HSE06+D3 predicts that C20F18 (C2) has a d_avg (F site to first-shell neighbours) of 1.338 angstrom.

SevenNet-l3i5 (machine-learned potential) predicts that AgFe2SbTe4 (I-42m) (remark: not the ground state; doubtful: it relaxed to a cell whose proportions differ from the given one's by over 8%) has an isotropic shear modulus μ (Hill approximation) of 5.23 GPa, a Young's modulus (Voigt–Reuss–Hill average) of 15.02 GPa, a C11 of 47.41 GPa, a C12 of 31.11 GPa, a C13 of 33.72 GPa and a C33 of 58.29 GPa.

As measured, CeIr3 (R-3m) has a volume of 17.65 Å³/atom (diffraction). PET-OMat-S (machine-learned potential) predicts that CeIr3 (R-3m) has a volume of 18 Å3/atom.

AM05 gives Br5ClCrCs2 (I4mm) ((001) biaxial strain, ε = +1.2%) a net spin moment of 0.2 Bohr magnetons per atom.

HSE06 hybrid DFT predicts that CdHgS2 (P21/m) has a theoretical E_g (direct) of 1.490 eV and a direction-averaged hole mass m_h (harmonic mean) of 0.370 m_0.

HSE06+D3 gives C4H7BrINS2 (Cc) (uniaxial [100] strain of -4.5%, laterally clamped) a theoretical band-gap energy of 3.6 eV.

MACE-MPA-0 (machine-learned potential) predicts that Zn2Sn2P3Sb (C2) has an isotropic shear modulus μ (Hill approximation) of 27.88 GPa, a Young's modulus (Voigt–Reuss–Hill average) of 72.95 GPa, a Poisson's ratio from the Hill-averaged bulk and shear moduli of 0.308, a polycrystalline P-wave velocity of 4.581 km s⁻¹, a polycrystalline transverse sound velocity of 2.413 km s⁻¹ and a Debye temperature (elastic) of 273.7 K.

rVV10 gives C12H12Cl4AgN2 (P-1) (remark: doubtful: a missing or small moment may come from starting with too little spin, or none) an electronic density of states near the Fermi level (within about 0.4 eV) of 0.080 states/eV per atom.

r2SCAN+D3(BJ) predicts that C3H9ISn (P21/m) (at 3 GPa) has a (V − V_0)/V_0 of -20.81 %.

In the lab, Bi2O3 (phase not stated) shows a band gap of 2.8 eV (n-type electrode). DD-RSH-CAM predicts that ε-bismuth oxide (+2% strain applied along the [100] axis) has a theoretical band-gap energy of 3.8 eV.

r2SCAN meta-GGA predicts that B2 RuV (initially P4/mmm) has an electronic density of states near the Fermi level (within about 0.2 eV) of 1.568 states/eV per atom, a Fermi velocity averaged over the Fermi surface of 3.179 10⁵ m/s, an isotropic shear modulus μ (Hill approximation) of 86.80 GPa, a Young's modulus (Voigt–Reuss–Hill average) of 235.4 GPa, a C11 of 361.9 GPa and a C12 of 228.3 GPa.

PET-OMat-S (machine-learned potential) predicts that AlCdInS2Te2 (C2) (remark: without LO-TO splitting) has a highest optical phonon frequency at Γ of 418 1/cm.

MS0 gives AlCo2Pb2 (P-3m1) an electronic density of states near the Fermi level (within about 0.2 eV) of 0.689 states/eV per atom.

BEEF-vdW predicts that Cu2InSn (P-3m1) (P-3m1 ordering, 25% unlike pairs) (remark: doubtful: it includes the strain energy of another functional's geometry) has a heat of formation of 0.1 eV atom⁻¹.

r2SCAN+rVV10 predicts that SSc4Se4Te (C2/m) has a volume of 25 Å3/atom.

DFT (PBEsol) predicts that NaO5PZr (C2/c) (+3.6% biaxial strain in (001), no Poisson relaxation) (remark: doubtful) has a direction-averaged hole mass m_h (harmonic mean) of 0.871 m_0.